DFT results

Q: What does DD-RSH-CAM with spin-orbit coupling give for ScSbS3 (space group Pnma)?
A: The calculated VBM–CBM gap is 2.25 eV.

Measurements on NaSbO3 (ilmenite, R-3) find a band gap of 3.6 eV.
Task: estimate the DFT (r2SCAN) result for perovskite sodium metaantimonate.
Answer: calculated VBM–CBM gap 2.12 eV

Q: What does hybrid DFT (HSE06) give for Ca$_2$P$_6$O$_{17}$ (space group P2$_1$, #4)?
A: The calculated VBM–CBM gap is 7.63 eV.

Q: What does hybrid DFT (HSE06) give for Ca$_3$InSbO$_7$ (space group I4mm, #107)?
A: The calculated VBM–CBM gap is 2.44 eV.

Q: What does hybrid DFT (HSE06) give for (C$_5$H$_5$NBr)(BF$_4$) (space group C2/c, #15)?
A: The calculated VBM–CBM gap is 4.80 eV.

In experiments on IrBi2 (P21/c), the band gap is 0 eV (monoclinic, a metal, no gap).
Q: What does r2SCAN+rVV10 give for IrBi2 (space group P2_1/c)?
A: The calculated VBM–CBM gap is 0.00 eV.

Task: estimate the hybrid DFT (HSE06) result for Bi$_4$Al$_7$CrO$_{18}$ (space group P2, #3).
Answer: calculated VBM–CBM gap 3.69 eV

Task: estimate the hybrid DFT (HSE06) result for CuMnO$_2$ (space group C2/m, #12).
Answer: calculated VBM–CBM gap 2.02 eV

Q: What does DFT (r2SCAN) give for quadruple perovskite TmCu3Fe4O12 (space group Im-3) (remark: 4f levels left out)?
A: The calculated VBM–CBM gap is 0.00 eV.

Task: estimate the hybrid DFT (HSE06) result for SrVTeO6 (space group P312).
Answer: calculated VBM–CBM gap 3.00 eV

As measured, Ba2V2O7 (P-1) has a band gap of 3.09 eV (powder, UV-visible absorption edge).
Task: estimate the r2SCAN+U result for barium divanadate (space group P$\bar{1}$, #2).
Answer: calculated VBM–CBM gap 3.95 eV

Task: estimate the hybrid DFT (HSE06) result for MgGa2SnN4 (space group Pmn21).
Answer: calculated VBM–CBM gap 2.46 eV